DFT results

We ran PBE on the (11$\bar{2}$0) surface of WC-type NbN (P$\bar{6}$m2, no. 187) (10.3-Å-thick slab) and found that its workfunction is 4.05 eV. Experimentally, NbN (phase not stated) has a work function of 3.92 eV.
When VCoSi (F-43m) is calculated with r²SCAN, the volume per atom is 13.0 A^3/atom. Experiment gives VCoSi (Pnma) a volume of 12.23 Å³/atom (293 K, diffraction).
When a neutral O vacancy (next to 1 O, 2 Si and 1 Sn) in SnSi3O8 (Cmmm) (24-atom cell, from the pure elements) is calculated with PBE, the E$_{form}$ is 3.53 eV.
We ran LDA on an ultrathin sheet of monoclinic PtSSe (C2/m, no. 12) (3 layers thick) and found that its electron affinity (EA) is 5.12 eV.
We ran PBEsol on the (010) surface of monoclinic CoAs$_{2}$ (11.6-Å-thick slab) and found that its electron affinity (EA) is 4.87 eV.
When In-site Sn (Sn$_\text{In}$) (next to 3 As and 1 P) in CuPt-ordered In$_{2}$PAs (on 1 of 14 sublattice sites) is calculated with r²SCAN (remark: doubtful), the substitution energy is 1.01 eV.
We ran PBE on O-site N (N$_\text{O}$) (site 2 of 4) in monoclinic AlNbO$_{4}$ (C2/m, no. 12) (on 1 of 32 sublattice sites) and found that its lattice constant a is 12.23 Å, its unit cell dimension b is 3.801 Å, its cell parameter along the c axis is 6.560 Å, its avg. dopant–NN distance (4 neighbors) is 2.074 Å and its relative change in volume per atom is 0.378 %.
When monoclinic Te (C2, no. 5) is calculated with HSE06@PBE, the computed band-gap energy is 0.51 eV. In the lab, Te (P3221) shows a band gap of 0.33 eV.
We ran MACE-MPA-0 (machine-learned potential) on trigonal MgCd$_{2}$ZnO$_{4}$ (P3m1, no. 156) and found that its bulk modulus is 97 GPa.
We ran PBE+D3(BJ) on a neutral missing Si atom (v$_\text{Si}$) (site 3 of 5) in monoclinic PbSi$_{5}$C$_{6}$ (Pm, no. 6) (24-site supercell, all Δμ = 0 relative to the elemental phases) (remark: doubtful: it includes the strain energy of another functional's geometry) and found that its E$_{form}$ is 6.15 eV.
We ran PW91 on the (001) surface of MnP-type PtSi (5.9-Å-thick slab) (remark: doubtful: it includes the strain energy of another functional's geometry) and found that its surface energy per unit area is 1.47 J m-2.
We ran PBE on trigonal HgMgS$_{2}$ (P3m1, no. 156) and found that its lattice constant a is 4.149 Å and its cell parameter along the c axis is 6.709 Å.
When monoclinic PbSi$_{3}$C$_{2}$Ge$_{2}$ (Pm, no. 6) is calculated with PET-MAD-S 1.6 (machine-learned potential) (remark: doubtful: it relaxed to a cell whose proportions differ from the given one's by over 8%), the volume per atom is 17.1 A^3/atom.
When cubic Mn$_{3}$ZnS$_{4}$ (Pm$\bar{3}$m, no. 221) is calculated with LDA, the computed band-gap energy is 0.00 eV.
When orthorhombic TiSiGe (Fdd2, no. 43) is calculated with r²SCAN, the volume per atom is 14.9 A^3/atom.
We ran MACE-MPA-0 (machine-learned potential) on rhombohedral CoPt$_{2}$NiSi$_{2}$ (R3m, no. 160) and found that its softest optical mode frequency at q = 0 (negative if unstable) is 88.91 cm⁻¹.
We ran GLLB-SC on Hf3SnC4 (P-43m) and found that its m$_{h}$* (harmonic average over directions) is 1.197 m0.
When hexagonal CsInO$_{2}$ (P6$_{3}$/mmc, no. 194) is calculated with HSE06@PBE, the computed band-gap energy is 3.60 eV.
We ran r²SCAN on the (11$\bar{2}$0) surface of rhombohedral TiTaRu$_{4}$Al$_{2}$ (R$\bar{3}$m, no. 166) (8.6-Å-thick slab) and found that its workfunction is 4.59 eV.
When the (11$\bar{2}$0) surface of rhombohedral TaSiC$_{2}$ (R3m, no. 160) (8.0-Å-thick slab) is calculated with optB88-vdW, the workfunction is 4.43 eV.
We ran PBE on the (010) surface of orthorhombic Ba$_{2}$PdO$_{3}$ (Immm, no. 71) (8.3-Å-thick slab) and found that its average nearest-neighbor distance ⟨d$_{NN}$⟩ is 2.247 Å, its separation of the film's two opposite outermost atomic planes is 6.651 Å and its shortest interatomic distance d$_{min}$ is 2.010 Å.
When NaCl-type NaI is calculated with PBEsol, the lattice constant a is 6.405 Å, the calculated density is 3.789 g/cc, the average nearest-neighbor distance ⟨d$_{NN}$⟩ is 3.202 Å and the shortest interatomic distance d$_{min}$ is 3.202 Å. Experimentally, NaI (Fm-3m) has a = 6.473 Å and a density of 3.667 g/cm³.
When S-site P (P$_\text{S}$) (next to 3 Ga) in hexagonal InGaS$_{2}$ (P$\bar{6}$m2, no. 187) (doped with 6.25% phosphorus) is calculated with PBE0, the computed max. energy gap near E$_{F}$ is 1.268 eV and the computed highest occupied to lowest unoccupied eigenvalue gap is 0.000 eV.
We ran r²SCAN on a neutral Ge vacancy in GeSiN2O (Cm) (30-atom cell) and found that its total magnetic moment per cell is 4 μB and its highest spin magnetic moment among all atomic sites is 0.712 μB.
We ran PET-OMat-S (machine-learned potential) on the (100) surface of orthorhombic RuB$_{2}$ (14.2-Å-thick slab) and found that its surface energy per unit area is 2.38 J m-2.
We ran PBEsol on orthorhombic VGeSn (Fdd2, no. 43) and found that its volume per atom is 16.8 A^3/atom.
When diamond-cubic Ge (Fd$\bar{3}$m, no. 227) is calculated with PBE, the volume per atom is 23.9 A^3/atom. Experimentally, it has a volume of 22.63 Å³/atom (diffraction).
We ran MACE-MPA-0 (machine-learned potential) on orthorhombic Sr$_{3}$CaAs$_{2}$H$_{2}$ (Fmmm, no. 69) and found that its volume per atom is 25.2 A^3/atom.
We ran PBE on L12 CuPd$_{3}$ and found that its bulk modulus is 165 GPa.
We ran vdW-DF-C09 on the (10-10) surface of ScInN2 (R-3m) (3.8 Å film) and found that its computed band-gap energy is 0.48 eV.
When an ultrathin sheet of epsilon-InSe (3 layers thick) is calculated with PBE+D3(BJ), the average nearest-neighbor distance ⟨d$_{NN}$⟩ is 2.656 Å, the thickness between the outermost atoms is 21.98 Å and the average interlayer spacing is 8.306 Å.
We ran SevenNet-0 (machine-learned potential) on rhombohedral YGaAl$_{2}$O$_{6}$ (R32, no. 155) and found that its ΔH$_{f}$ is -2.72 eV per atom.